DFT results

Formula & Symmetry & Case & measured & Method & Remark & Result \\
\hline
Y$_3$CoZn$_2$Al$_3$ & P$\bar{6}$2m, hexagonal & - & - & PBEsol+DMFT & - & maximum dynamically screened moment of a d shell in the paramagnetic state 0.256 μB; largest equal-time local magnetic moment of any d shell 1.416 μB; effective mass enhancement 1.109 \\
SbB$_4$N$_5$ & I$\bar{4}$, tetragonal & - & - & DFT (r2SCAN) & - & average electron effective mass 0.57 m0 \\
RuAl$_5$Cu$_2$ & P$\bar{6}$m2, hexagonal & - & - & PET-OMat-S (machine-learned potential) & - & shear modulus (VRH average) 22.16 GPa; isotropic Young's modulus in the Voigt–Reuss–Hill (VRH) scheme 62.04 GPa; elastic tensor component C$_{11}$ 179.3 GPa; elastic tensor component C$_{12}$ 94.35 GPa; elastic tensor component C$_{13}$ 68.37 GPa; elastic tensor component C$_{33}$ 130.7 GPa \\
Ru$_2$Pd$_8$Ga & C2/m, monoclinic & - & - & PET-OMat-S (machine-learned potential) & - & bulk elastic modulus 175 GPa \\
As$_4$S$_3$Te$_3$ & - & nanosheet & - & DFT (LDA) & doubtful & E$_{vac}$ − E$_{CBM}$ 4.92 eV \\
CrNi$_3$ & Pmmm, orthorhombic & - & - & DFT (LDA) & - & N(E) within ~0.2 eV of E$_F$ 1.334 states/eV per atom; avg. Fermi velocity v$_F$ 2.414 10⁵ m/s; largest local spin magnetic moment μ$_{spin}$ 0.000 μB \\
LiNb$_{13}$O$_{33}$ & C2/m, monoclinic & - & - & hybrid DFT (HSE06) & - & distance from oxygen to the closest atom in its first coordination shell 1.747 Å; largest O–ligand distance in the first coordination shell 2.235 Å \\
PuIr$_3$B$_2$ & P6/mmm, hexagonal & - & - & DFT-PBEsol & without LO-TO splitting & highest Γ-point phonon frequency 654 cm⁻¹ \\
TiNi$_3$SiGe & P$\bar{6}$m2, hexagonal & - & - & DFT (r2SCAN) & - & density 7.223 g/cc; average nearest-neighbour interatomic distance 2.412 Å; lattice parameter along the a axis 4.148 Å; unit-cell parameter c 5.009 Å; average nearest-neighbor distance at the 11-coordinate Ti site 2.590 Å \\
SrCaNb$_2$O$_6$ & Pmn2$_1$, orthorhombic & - & - & SevenNet-0 (machine-learned potential) & - & shear modulus (VRH average) 55.72 GPa; isotropic Young's modulus in the Voigt–Reuss–Hill (VRH) scheme 149.8 GPa; Voigt-Reuss-Hill Poisson ratio ν$_{VRH}$ 0.344; longitudinal wave velocity of the polycrystalline aggregate 6.726 km s⁻¹; transverse elastic wave velocity in the polycrystal 3.279 km s⁻¹; Debye temperature from elastic constants 465.0 K \\
Ti$_3$Pt$_2$NiSi$_3$ & P3m1, trigonal & -2% uniaxial strain along [11-20] & - & DFT-PBEsol & - & calculated band-gap energy 0.79 eV \\
MnBeSe2 & P-4m2 & spins up-up-down & - & hybrid DFT (HSE06) & - & magnetization M 0.42 μ_B/atom \\
Nb$_4$TiC$_3$ & P6$_3$/mmc, hexagonal & - & - & DFT (r2SCAN) & - & N(E) within ~0.4 eV of E$_F$ 0.628 states/eV per atom \\
V2B & I4/mcm & - & - & MS-PBEl & - & N(E) within ~0.2 eV of E$_F$ 0.576 states/eV per atom \\
litharge (PbO) & - & +6.75% shear strain between [100] and [001] & - & rVV10 & doubtful & harmonic average of the effective mass of holes over crystal directions 2.926 m0 \\
Magnéli phase V$_9$O$_{17}$ & - & +1.5% biaxial strain in the (001) plane & unstrained V9O17 (P-1): volume = 9.96 Å³/atom (diffraction) & DFT-PBEsol & - & mean atomic volume 9.9 A^3/atom \\